According to HSE06, La2MgMnO6 [R-3] has a calculated energy gap of 4.17 eV.
At the HSE06 level, ScAlCO [R-3m, #166] shows a calculated energy gap of 1.18 eV.
According to HSE06, MgAl2GeN4 [I-42m, #121] has a calculated energy gap of 4.70 eV.
At the r2SCAN level, Nb4CrSi3 [I4/mcm, #140] shows a calculated energy gap of 0.00 eV.
According to HSE06, Ca2V3O8 [C2/m] has a calculated energy gap of 2.47 eV.
At the HSE06 level, Zn3Al2Se6 [R3, #146] shows a calculated energy gap of 2.84 eV.
At the HSE06 level, Na3InF6 (sodium hexafluoroindate) [P21/c, #14] shows a calculated energy gap of 7.57 eV.
At the HSE06 level, NaFeO2 (sodium ferrite) [Pna21, #33] shows a calculated energy gap of 4.65 eV.
According to evGW0, Zn4O3S [I-42m, #121] has a calculated energy gap of 2.89 eV.
According to HSE06, Sr3Co2O6 [R-3c] has a calculated energy gap of 2.74 eV.
According to DD-r²SCANH with spin-orbit coupling, rutile germanium dioxide has a calculated energy gap of 5.08 eV. As measured, GeO2 (P42/mnm) has a band gap of 4.6 eV (rutile, single crystal, spectroscopic ellipsometry).
At the HSE06 level, Ag6AuIn [P-6m2, #187] shows a calculated energy gap of 0.00 eV.